Simulation summary

When trigonal CdMgSSe in P3m1 ((10-10) plane strained biaxially by -2.4%, remaining dimensions unchanged) is calculated with DFT-PBE (remark: without LO-TO splitting), the highest-frequency Γ mode without LO–TO splitting is 322 1/cm.
When rhombohedral AlGa2InO6 in R3 is calculated with SevenNet-0 (machine-learned potential) (remark: without LO-TO splitting), the highest-frequency Γ mode without LO–TO splitting is 645 1/cm.
When Ca2FeNbO6 in P4/mmm is calculated with MACE-MPA-0 (machine-learned potential) (remark: without LO-TO splitting), the highest-frequency Γ mode without LO–TO splitting is 704 1/cm.
We ran DFT-PBEsol on a 2D form of InSe (remark: without LO-TO splitting) and found that its highest-frequency Γ mode without LO–TO splitting is 228 1/cm.
When cubic AsAuSi in F-43m is calculated with MACE-MPA-0 (machine-learned potential) (remark: without LO-TO splitting), the highest-frequency Γ mode without LO–TO splitting is 154 1/cm.
When wurtzite GeC in P63mc (at 1.5 GPa) is calculated with DFT-PBEsol (remark: without LO-TO splitting), the highest-frequency Γ mode without LO–TO splitting is 762 1/cm.
When tetragonal BaTiO3 in P4mm (-0.75% biaxial strain in the (001) plane) is calculated with PET-OMAD-S (machine-learned potential) (remark: without LO-TO splitting), the highest-frequency Γ mode without LO–TO splitting is 535 1/cm. When unstrained BaTiO3 (P4mm) is measured, the highest zone-centre phonon is 515 cm⁻¹ (single crystal, Raman).
When tetragonal HfO4V in I-4m2 is calculated with PET-OMat-S (machine-learned potential) (remark: without LO-TO splitting), the highest-frequency Γ mode without LO–TO splitting is 655 1/cm.
We ran DFT (LDA) on monoclinic Li2NbO6Ta in C2 (remark: without LO-TO splitting) and found that its highest-frequency Γ mode without LO–TO splitting is 775 1/cm.
We ran DFT-PBE on wurtzite AlN (ε_biax = +1% in the (0001) plane) (remark: without LO-TO splitting) and found that its highest-frequency Γ mode without LO–TO splitting is 699 1/cm. When AlN (F-43m) is measured, the highest zone-centre phonon is 646 cm⁻¹ (film, infrared spectroscopic ellipsometry).
When rhombohedral AlN5Sc2Y2 in R-3m is calculated with MACE-MPA-0+D3(BJ) (machine-learned potential) (remark: without LO-TO splitting), the highest-frequency Γ mode without LO–TO splitting is 644 1/cm.
When rhombohedral FeNiO3 in R32 is calculated with PET-OMat-S (machine-learned potential) (remark: without LO-TO splitting), the highest-frequency Γ mode without LO–TO splitting is 547 1/cm.